{"formula": "Si9C7", "sg": "P3m1", "case": "at 8 GPa", "xc": "hybrid DFT (HSE06)", "calculated E_g [eV]": 0.0}
{"formula": "BaSrHfS4", "sg": "I4mm", "xc": "rVV10", "calculated E_g [eV]": 0.8}
{"formula": "magnesium aluminum gallium telluride Mg2Al3GaTe8", "sg": "C2", "xc": "hybrid DFT (HSE06)", "calculated E_g [eV]": 2.5}
{"formula": "MoAsF6", "sg": "R-3", "xc": "DFT (r2SCAN)", "calculated E_g [eV]": 2.2}
{"formula": "LiCd2InSe4", "sg": "I-42m", "case": "-1.5% biaxial strain in the (001) plane", "xc": "PBE0", "calculated E_g [eV]": 2.7}
{"formula": "C16H16N2S4", "sg": "P-1", "case": "at 2 GPa", "xc": "r2SCAN+D3(BJ)", "calculated E_g [eV]": 1.8}
{"formula": "wurtzite CdTe", "sg": "P63mc", "xc": "DFT-LDA", "calculated E_g [eV]": 0.4, "experiment": "CdTe (P63mc): band gap = 1.47 eV (film, UV-Vis absorption)"}
{"formula": "Ta2MnS2Se4", "sg": "P3m1", "case": "spins ferromagnetic", "xc": "hybrid DFT (HSE06)", "calculated E_g [eV]": 0.0}
{"formula": "BaCuSeF", "sg": "P4/nmm", "case": "on the lattice of SrCuSeF", "xc": "GW (G0W0 from HSE06)", "calculated E_g [eV]": 2.7, "experiment": "unstrained BaCuSeF (P4/nmm): band gap = 3.0 eV (optical measurement)"}
{"formula": "lanthanum niobium sulfide LaNbS4", "sg": "I41/a", "xc": "PBEsol0", "calculated E_g [eV]": 2.8}
{"formula": "spinel Mg2GeO4", "xc": "DFT-LDA", "calculated E_g [eV]": 3.4, "experiment": "Mg2GeO4 (spinel, Fd-3m): optical gap = 5.1 eV (film, spectroscopic ellipsometry)"}
{"formula": "Hg5ZnS4Te2", "sg": "P3m1", "xc": "GAM", "calculated E_g [eV]": 0.0}
{"formula": "Ag-Cu compound Ag8Cu", "sg": "C2/m", "case": "+3% biaxial strain in the (100) plane", "xc": "DFT (r2SCAN)", "calculated E_g [eV]": 0.0}
{"formula": "Pb5SSe4", "sg": "I4/m", "xc": "hybrid DFT (HSE06)", "calculated E_g [eV]": 0.7}
{"formula": "barium copper tin sulfide BaCu2SnS4", "sg": "I222", "xc": "DFT-LDA", "calculated E_g [eV]": 0.8, "experiment": "BaCu2SnS4 (trigonal, P31): band gap = 1.96 eV"}
{"formula": "Ta-Co compound Ta8Co", "sg": "I4/mmm", "case": "-2% biaxial strain in the (001) plane", "xc": "DFT (PBEsol)", "calculated E_g [eV]": 0.0}
{"formula": "Cd4BeSTe4", "sg": "R3m", "xc": "DFT (r2SCAN)", "calculated E_g [eV]": 0.9}
{"formula": "Au-Cd-Ga compound AuCdGa2", "sg": "Cmcm", "xc": "DFT (PBEsol)", "calculated E_g [eV]": 0.0}
{"formula": "Bi2Te3", "sg": "C2", "xc": "evGW0@r2SCAN", "calculated E_g [eV]": 0.9, "experiment": "Bi2Te3 (rhombohedral tetradymite, R-3m): band gap = 0.13 eV (earlier experiments)"}
{"formula": "Ta2IrAl5", "sg": "C2/m", "xc": "hybrid DFT (HSE06)", "calculated E_g [eV]": 0.0}
{"formula": "Ir-Rh-Ag compound Ir2Rh3Ag", "sg": "P3m1", "case": "+1.5% uniaxial strain along [0001]", "xc": "SCAN", "calculated E_g [eV]": 0.0}
{"formula": "21H-SiC", "case": "+1.5% biaxial strain in the (0001) plane", "xc": "GFN1-xTB (tight binding)", "calculated E_g [eV]": 2.0, "experiment": "unstrained SiC (4H, P63mc): band gap = 3.23 eV (300 K)"}
{"formula": "Hg2SnSiAs4", "sg": "Ama2", "xc": "DFT (r2SCAN)", "calculated E_g [eV]": 0.0}
{"formula": "Ru-Pt-Ni-Ga compound RuPt2Ni2Ga5", "sg": "P4mm", "case": "at 4 GPa", "xc": "DFT-LDA", "calculated E_g [eV]": 0.0}